rock salt MgS by WC → computed band gap 2.77 eV
MnCoPdNi (space group Pmm2), -3% (001) biaxial strain, out-of-plane dimension fixed by MACE-MPA-0 (machine-learned potential) → energy relative to the unstrained cell 31.04 meV/atom, mean in-plane stress, positive in tension -13.54 GPa
Cs2Co3SnF12 (space group R-3m) by r²SCAN → magnetic moment 0.17 μB/atom
Ir2GeSi (space group Pmn2_1), uniaxial strain ε = -1% along [100] by PET-OMAD-S (machine-learned potential) → volume 14.7 Å³/atom
MoSSe, sheet by GGA-PBEsol (remark: doubtful) → electron affinity 3.63 eV
IrNi5Cu2Al8 (space group Cmmm), uniaxial strain ε = -1.2% along [100] by GGA-PBEsol → density of states within about 0.4 eV of the Fermi level 0.356 states/eV per atom, energy relative to the unstrained cell 0.377 meV/atom, uniaxial stress, positive in tension -1.119 GPa
MgZn3O4 (space group Amm2), (010) biaxial strain, ε = -2.4% by GGA-PBEsol → lattice constant a 3.185 Å, lattice constant b 8.005 Å, lattice constant c 7.604 Å, density 4.872 g/cm³, mean distance to the nearest neighbour 1.927 Å, shortest distance from Mg to its first shell of neighbours 1.913 Å
MnVSi2 (space group P2_1) by r²SCAN → density of states within about 0.2 eV of the Fermi level 0.494 states/eV per atom, spin polarisation near the Fermi level 13.19 %, largest spin moment on one atom 2.102 μB
In3Cu5O4 (space group C2/m) by MACE-MPA-0 (machine-learned potential) (remark: without LO-TO splitting) → highest zone-center phonon 653 cm-1
Au2Mg (space group I4/mmm) by MACE-MPA-0 (machine-learned potential) → formation energy -0.48 eV/atom
GeSiN2O (space group Cm), -1% uniaxial strain along [100] by GGA-PBE → volume 13.0 Å³/atom
InAg3O2 (space group R-3m), external pressure of 7.5 GPa by optB86b-vdW → density of states within about 0.2 eV of the Fermi level 0.185 states/eV per atom
α-Fe by GGA-PBEsol → elastic constant C12 169.6 GPa, elastic constant C44 131.7 GPa, largest spin moment on one atom 2.124 μB [expt.: C12 134.6 GPa (α, bcc, single crystal, 300 K), C44 117 GPa (bcc), ordered moment 2.18 μB (for Fe, spin moment, 3d plus 4s, neutron diffraction)]
CsPrV2O7 (space group Pmc21) by PBE+U → volume 14.4 Å³/atom
SrCaFe2O4 (space group I4/mmm) by GGA-PBE → formation energy -1.96 eV/atom
In4NPAs2 (space group R3m) by PET-MAD-S 1.6 (machine-learned potential) (remark: without LO-TO splitting) → highest zone-center phonon 516 cm-1
Mg2AuIn (space group Pmm2), (010) biaxial strain, ε = +1% by GGA-PBE → longest distance from In to its first shell of neighbours 3.496 Å, strain normal to the (010) plane -0.724 %
Sc2GaAlN4 (space group I4/mmm) by GGA-PBEsol → volume 10.2 Å³/atom
Be4ReGa (space group F-43m), uniaxial strain ε = +2% along [111] by vdW-DF → computed band gap 0.00 eV
hcp W by PW91 → volume 16.5 Å³/atom [expt.: W (Im-3m): volume 15.85 Å³/atom (298 K, diffraction)]
InBeN (space group P2_1/c) by vdW-DF2 → density of states within about 0.4 eV of the Fermi level 0.086 states/eV per atom
K3Na2Br5 (space group I4/mmm) by GGA-PBE → bulk modulus 15 GPa
TiTaRu2 (space group P4/mmm), uniaxial strain ε = +2% along [001] by r²SCAN → volume 15.2 Å³/atom
SnSi4C5 (space group I-4m2) by GGA-PBE → shear modulus (Hill average) 154.0 GPa, Young's modulus (Hill average) 364.3 GPa, elastic constant C11 433.8 GPa, elastic constant C12 24.08 GPa, elastic constant C13 118.9 GPa
LaAgSeTe (space group P2_1/c), at the lattice parameters of LaAgSTe by GGA-PBE → mean distance to the nearest neighbour 2.751 Å, mean distance from the Se site to its first shell of neighbours 2.627 Å
Ta2Ga (space group P6_3/mmc) by SCAN → formation energy -0.18 eV/atom
Pt3SSe5 (space group P3m1), (0001) biaxial strain, ε = +1.5% by r²SCAN+rVV10 → density of states within about 0.2 eV of the Fermi level 0.178 states/eV per atom
WVSe2Te2 (space group P3m1) by GGA-PBEsol → density of states within about 0.4 eV of the Fermi level 0.349 states/eV per atom, spin polarisation near the Fermi level -22.47 %, largest spin moment on one atom 0.764 μB
KNaFeF4 (space group I4mm) by PBE0 → magnetic moment 0.00 μB/atom
Cs3IBr2 (space group P-6m2) by PET-MAD-S 1.6 (machine-learned potential) → shear modulus (Hill average) 4.37 GPa, Young's modulus (Hill average) 11.50 GPa, elastic constant C11 12.93 GPa, elastic constant C12 8.35 GPa, elastic constant C13 7.91 GPa, elastic constant C33 21.81 GPa
InTaCl8 (space group P2) by DFT-LDA (remark: doubtful: it relaxed to a cell whose proportions differ from the given one's by over 8%) → computed smallest direct gap 2.107 eV
Ba5Fe2SbO10 (space group I4/mmm) by PBE+U → magnetic moment 0.00 μB/atom